DFT results

We ran DFT-PBEsol on trigonal ZnIrBr₆ in P3̄ and found that its volume is 25.6 Å³/atom.

When rhombohedral NiAg₂Cu₄ in R3m (under an applied pressure of 10 GPa) is calculated with PET-OMat-S (machine-learned potential), the volume is 12.6 Å³/atom.

We ran PET-MAD-S 1.6 (machine-learned potential) on monoclinic SnS in P2₁/m and found that its volume is 25.1 Å³/atom. In experiments on SnS (Pnma), the volume is 24.31 Å³/atom (diffraction).

When tetragonal Nb₂Fe₂In in P4/mbm is calculated with MACE-MPA-0 (machine-learned potential), the volume is 15.5 Å³/atom.

When tetragonal FeCoAl₂ in I4₁/amd is calculated with DFT (LDA), the volume is 11.0 Å³/atom.

When trigonal In₃Al₃Sb₂As₄ in P3m1 is calculated with AM05, the volume is 28.1 Å³/atom.

We ran r²SCAN+rVV10 on trigonal W₂AgTe₄ in P3m1 and found that its volume is 24.8 Å³/atom.

When tetragonal La₂Mn₃ZnSi₄ in P4̄m2 (ferromagnetic configuration) is calculated with DFT-PBEsol, the volume is 17.0 Å³/atom.